ZrCuNaSe$_{3}$ [Cmcm, orthorhombic], cell parameters taken from NaCuZrS$_{3}$ / r2SCAN / calculated energy gap: 0.28 eV [lab value: unstrained ZrCuNaSe3 (Pnma): band gap = 1.0 eV (powder, diffuse reflectance)]